First-principles data

Hf2Zr2GeO10 [R-3m, No. 166] by MACE-MPA-0 (machine-learned potential) → volume 10.8 Å³ per atom
Cs2PtBr6 [Fm-3m, No. 225] by DFT-PBEsol → volume 32.4 Å³ per atom
GeSb2Te4 [I-4m2, No. 119], pressure: 2 GPa by DFT (LDA) → volume 29.4 Å³ per atom
NbO2 [I41/amd, No. 141], pressure: 3 GPa by DFT-PBE → volume 11.8 Å³ per atom [experimental value: NbO2 (I41/a) at ambient pressure: volume 11.68 Å³/atom (diffraction)]